First-principles data

- YSc$_{2}$N$_{3}$ [P$\bar{3}$m1], ε_[0001] = -1%, uniaxial: DFT (PBE) energy relative to the unstrained cell 1.412 meV/atom, uniaxial stress, positive in tension -3.467 GPa
- In$_{2}$GaP$_{2}$Sb [P3m1], under +4.5% shear between [0001] and [11$\bar{2}$0]: PBE+D3(BJ) energy relative to the unstrained cell 4.025 meV/atom, shear stress 1.058 GPa
- ordered Sn$_{1.5}$Ge$_{0.5}$C [P3m1]: rVV10 volume 21 Å³/atom
- Sc2InB2N5 [R-3m]: DFT (PBEsol) mean electron mass 0.36 m_e
- ordered InTe$_{0.5}$Se$_{0.5}$ [P3m1]: GW (G0W0@PBE) calculated band gap 0.7 eV
- Ti$_{3}$Mo$_{3}$C$_{2}$N$_{4}$ [P$\bar{3}$m1], under +3.6% shear between [11$\bar{2}$0] and [1$\bar{1}$00]: DFT (PBEsol) density of states within about 0.4 eV of the Fermi level 0.458 states/eV per atom, energy relative to the unstrained cell 6.633 meV/atom, shear stress 5.893 GPa
- ordered Sc$_{0.5}$Al$_{0.5}$N [P3m1], in the unit cell of InAlN$_{2}$: r2SCAN meta-GGA calculated band gap 3.2 eV
- IrAl$_{5}$Cu [P$\bar{6}$m2], +3% biaxial strain parallel to (0001): DFT (PBE) volume 16 Å³/atom
- ordered Ga$_{1.5}$Al$_{0.5}$O$_{3}$ [Cm], -1.5% biaxial strain parallel to (010): HSE06@PBE calculated smallest direct gap 4.654 eV; vs experimental value: Ga1.5Al0.5O3 (alloy, monoclinic beta, C2/m): band gap = 5.15 eV (film, XPS energy loss onset)
- zinc-blende BP [F-43m]: PBE+SOC calculated band gap 1.2 eV; vs experimental value: band gap = 2.1 eV
- Sn2Cd4Se3Te3 [Cm]: DFT (PBE) density of states within about 0.4 eV of the Fermi level 0.139 states/eV per atom
- FePtPdNi [Pmmm]: DFT (PBE) density of states within about 0.2 eV of the Fermi level 0.843 states/eV per atom, mean Fermi velocity 3.225 10⁵ m/s, spin polarisation near the Fermi level -54.14 %, largest spin moment on one atom 3.179 μB